{"formula": "GeSi7C2", "sg": "R3m", "case": "under biaxial strain of -1% in the (0001) plane", "xc": "PET-MAD-S 1.6 (machine-learned potential)", "average volume per atom [Å³/atom]": 16}
{"formula": "K4STe", "sg": "R-3m", "xc": "hybrid DFT (HSE06)", "average volume per atom [Å³/atom]": 40}
{"formula": "PtTe", "sg": "R-3m", "case": "+2.4% uniaxial strain along [1-100]", "xc": "HSE06+D3(BJ)", "average volume per atom [Å³/atom]": 21, "experiment": "unstrained PtTe (R-3m): volume = 22.65 Å³/atom (diffraction)"}
{"formula": "Mo2IrNi", "sg": "Pmmm", "xc": "r2SCAN+rVV10", "average volume per atom [Å³/atom]": 14}
{"formula": "Y3OsZn2", "sg": "P4/mmm", "xc": "DFT (PBEsol)", "average volume per atom [Å³/atom]": 21}
{"formula": "HgInF5", "sg": "Cmcm", "xc": "DFT (PBEsol)", "average volume per atom [Å³/atom]": 15}
{"formula": "TaNb2S2Se4", "sg": "P3m1", "xc": "r2SCAN+rVV10", "average volume per atom [Å³/atom]": 21}
{"formula": "chalcopyrite CuBSe2", "sg": "I-42d", "case": "-1.5% biaxial strain in the (100) plane", "xc": "hybrid DFT (HSE06)", "average volume per atom [Å³/atom]": 17}
{"formula": "K2SnGeBr6", "sg": "R3", "xc": "MACE-MPA-0+D3(BJ) (machine-learned potential)", "average volume per atom [Å³/atom]": 34}
{"formula": "In4AsP3", "sg": "Cm", "xc": "SevenNet-0 (machine-learned potential)", "average volume per atom [Å³/atom]": 27}
{"formula": "Sn5Pb3Si2", "sg": "Cm", "xc": "DFT (LDA)", "average volume per atom [Å³/atom]": 31}
{"formula": "Zr3SnO8", "sg": "Cm", "xc": "hybrid DFT (HSE06)", "average volume per atom [Å³/atom]": 15}